First-principles data

crystal; symmetry; case; method; volume per atom [Å3/atom]; expt.
orthorhombic PdO2F; C2221; -; DFT-r2SCAN; 11; -
scheelite-type BaMoO4; -; +1.5% uniaxial strain along [100]; PET-MAD-S 1.6 (machine-learned potential); 17; unstrained BaMoO4 (I41/a): volume = 16.67 Å³/atom (298 K, diffraction)
PdNiIn2Bi; P3m1; +2.25% biaxial strain in the (10-10) plane; DFT-r2SCAN; 21; -
monoclinic Sb2RuTiO6; C2/m; -; MACE-MPA-0 (machine-learned potential); 13; -